Calculated properties

[DFT (LDA)] monoclinic C₂H₃AuClN (P2₁/m): mean atomic volume = 11.9 Å^3/atom
[PET-MAD-S 1.6 (machine-learned potential)] rhombohedral AgAuLaPt (R3m): mean atomic volume = 22.3 Å^3/atom
[PET-OMAD-S (machine-learned potential)] tetragonal K₃RbS₂ (P-4m2): Hill shear modulus = 9.38 GPa, Hill Young's modulus EH = 24.16 GPa, C11 = 31.34 GPa, C12 = 14.38 GPa, C13 = 11.45 GPa, C33 = 33.95 GPa
[DFT (PBEsol)] MgZrRhCu (F-43m): ΔEf = -0.40 eV atom⁻¹
[DFT (r2SCAN)] orthorhombic CdMgS₂ (Pmn2₁): mean atomic volume = 24.0 Å^3/atom
[PET-OMAD-S (machine-learned potential)] B1 strontium selenide: bulk modulus = 40 GPa [lab value: bulk modulus 45.2 GPa (powder)]
[WC] SiSe2 (I-42d): mean atomic volume = 25.3 Å^3/atom [lab value: SiSe2 (Ibam): volume 28.25 Å³/atom (diffraction)]
[DFT (LDA)] rhombohedral CaLi₄N₂ (R-3m): mean density of states in a window of roughly ±0.2 eV centred on EF = 0.422 states/eV per atom
[DFT (PBEsol)] rhombohedral Al₄AsP₂Sb (R3m) (remark: without LO-TO splitting): highest Γ-point phonon frequency = 429 cm-1
[DFT (PBEsol)] monoclinic Be₃Se₃TeZn (Pm): εs = 8.9
[hybrid DFT (HSE06)] tetragonal Ag₂Al₂Cu₂IrNi (P-4m2) (remark: doubtful: it includes the strain energy of another functional's geometry): ΔEf = -0.15 eV atom⁻¹
[r²SCAN+rVV10] Lu2PbBr2 (R-3m), on the lattice of Lu2PbCl2: mean density of states in a window of roughly ±0.2 eV centred on EF = 0.144 states/eV per atom
[PET-MAD-S 1.6+D3(BJ) (machine-learned potential)] orthorhombic barium zinc oxysulfide (BaZnOS) (Cmcm): mean atomic volume = 19.2 Å^3/atom [lab value: volume 19.47 Å³/atom (240 K, diffraction)]
[hybrid DFT (HSE06)] cubic lithium hexafluorotantalate (LiTaF₆) (Fm-3m): calculated minimum direct band gap = 8.477 eV
[DFT (r2SCAN)] rhombohedral cadmium cyanamide (CdCN₂) (R-3m), +1.5% [11-20] uniaxial strain, lateral dimensions fixed: E_strain = 1.092 meV atom⁻¹, uniaxial stress σ (positive in tension) = 1.741 GPa
[rSCAN] TiO (P-62m), +1.5% biaxial strain in the (0001) plane: mean atomic volume = 10.5 Å^3/atom [lab value: unstrained TiO (Fm-3m): volume 9.11 Å³/atom (diffraction)]